DFT results

HgZnSeTe (space group R3m), -2% biaxial strain in the (10-10) plane / DFT-PBEsol / energy difference ΔE with respect to the unstrained lattice: 5.838 meV/atom / half-trace of the in-plane stress tensor (compression negative): -1.646 GPa
IrPd2NiGe2 (space group P-4m2), -1.2% uniaxial strain along [100] / MACE-MPA-0 (machine-learned potential) / energy difference ΔE with respect to the unstrained lattice: 0.340 meV/atom / σ (uniaxial, tension positive): -0.584 GPa
WSe3 (space group P21/c) / WC / density of states within about 0.4 eV of the Fermi energy: 0.443 states/eV per atom
α-SrSi2, (001)-plane biaxial strain: +1.5% / SevenNet-0 (machine-learned potential) / energy difference ΔE with respect to the unstrained lattice: -0.367 meV/atom / half-trace of the in-plane stress tensor (compression negative): -0.177 GPa
NbZrSi2O8 (space group I-4m2, tetragonal), (110)-plane biaxial strain: -3% / DFT-PBEsol / a-axis length: 6.630 Å / c-axis lattice parameter: 5.746 Å / mass per unit volume: 4.854 g/cm3 / mean nearest-neighbour distance: 1.703 Å / shortest Zr nearest-neighbour distance: 2.145 Å / maximum first-shell bond length around zirconium: 2.199 Å
CuGeAlAs2 (space group Pmmm, orthorhombic) / DFT-PBE / V/N: 20.4 A^3/atom
Os (space group P63/mmc) / DFT-r2SCAN / V/N: 14.0 A^3/atom [measured: volume 13.99 Å³/atom (diffraction)]
Ta2VOs (space group Fm-3m) / DFT-r2SCAN / computed E_gap: 0.00 eV
Ge9Si (space group R3m, rhombohedral), (0001)-plane biaxial strain: -2.4% / Tersoff (force field) / V/N: 21.5 A^3/atom
Zn3SeTe2 (space group Imm2, orthorhombic) / DFT-PBE / hole effective mass (harmonic mean over directions): 0.181 m0 / G_VRH: 23.68 GPa / polycrystalline Young's modulus (Hill): 60.82 GPa / Poisson's ratio (Hill): 0.284 / polycrystalline longitudinal sound velocity: 3.833 km/s
TiNbCo4 (space group R-3m, rhombohedral) / DFT-r2SCAN (remark: doubtful: the cells may be in different spin or electronic states, so their differences needn't come from the stated change) / a-axis length: 4.686 Å
Cu2ZnSiO4 (space group P-3m1, trigonal) / SevenNet-l3i5 (machine-learned potential) / V/N: 10.9 A^3/atom
TiS2 (space group P-3m1), +1.5% biaxial strain in the (0001) plane, other dimensions held / DFT (LDA) / Fermi-surface average of vF: 3.182 10⁵ m/s / energy difference ΔE with respect to the unstrained lattice: 4.531 meV/atom / half-trace of the in-plane stress tensor (compression negative): 2.732 GPa
layered LiNbO2, biaxially strained by +2% in the (11-20) plane, cell otherwise fixed / DFT-PBEsol / CBM effective mass: 1.40 m0
zinc blende CdSe / DFT-PBEsol (remark: without LO-TO splitting) / maximum zone-center phonon frequency (no LO-TO splitting): 168 cm⁻¹ [measured: zone-centre TO phonon 169 cm⁻¹ (zincblende, 300 K)]
Sr2TiPbO6 (space group Amm2), at 12 GPa / MS2 / V/N: 12.8 A^3/atom
MgZn2O3 (space group I-4m2, tetragonal), (001)-plane biaxial strain: +2.4% / DFT-PBEsol / lowest optical-branch frequency at the BZ center (negative for an imaginary mode): 124.5 cm⁻¹
huanzalaite (MgWO4), (100)-plane biaxial strain: +1.6% / PET-OMat-S+D3(BJ) (machine-learned potential) / V/N: 11.4 A^3/atom [measured: unstrained MgWO4 (P2/c): volume 11.00 Å³/atom (diffraction)]
MgSnN2 (space group P3m1, trigonal) / WC / V/N: 14.5 A^3/atom
rock-salt LiCl (space group Fm-3m), +3% biaxial strain in the (111) plane / DFT-PBEsol (remark: without LO-TO splitting) / maximum zone-center phonon frequency (no LO-TO splitting): 180 cm⁻¹ [measured: LiCl (Fm-3m): highest zone-centre phonon 201 cm⁻¹ (film, far-infrared transmission)]
WMo3N4 (space group P-1, triclinic) / DFT-r2SCAN / density of states within about 0.4 eV of the Fermi energy: 0.413 states/eV per atom
KAgH2O2 (space group Pma2, orthorhombic) / DFT-PBEsol / hole effective mass (harmonic mean over directions): 1.392 m0
Sb2S3, sheet, +1.2% uniaxial strain along a shortest lattice vector / DFT-PBEsol / computed E_gap: 0.57 eV
MgAlCH (space group P4/mmm, tetragonal), uniaxially strained by +1.5% along [110] / SevenNet-0 (machine-learned potential) / V/N: 9.7 A^3/atom
WAsI (space group P-6m2), at 2 GPa / PBE+D3(BJ) / a-axis length: 3.327 Å / c-axis lattice parameter: 12.63 Å / mass per unit volume: 10.58 g/cm3 / mean nearest-neighbour distance: 2.665 Å / shortest I nearest-neighbour distance: 2.785 Å / maximum first-shell bond length around iodine: 2.785 Å
Ta5NbC6 (space group C2/m, monoclinic), uniaxially strained by +1.6% along [100] / PET-OMAD-S (machine-learned potential) / V/N: 11.0 A^3/atom
Cd2ZnN2 (space group I4/mmm, tetragonal) / DFT-PBEsol / V/N: 14.5 A^3/atom
InAlSbAs (space group Pmm2) / DFT-r2SCAN / V/N: 28.7 A^3/atom
ZrHf7Si8 (space group Pmmm, orthorhombic), lattice parameters set to ZrTi7Si8 values / DFT-r2SCAN / mean nearest-neighbour distance: 2.653 Å / mean distance between the hafnium site and the 12 closest atoms: 2.768 Å
Na4CuCrF8 (space group P4/mmm) / DFT-r2SCAN / computed gap between occupied and unoccupied bands at the sampled k-points (may overestimate the band gap, reported as 0 below 0.1 eV): 0.00 eV
Al2TeSe (space group R3m) / PBE+D3(BJ)+SOC / computed E_gap: 0.76 eV
TiMoN2 (space group P-6m2), at 9 GPa / DFT-PBE / computed E_gap: 0.00 eV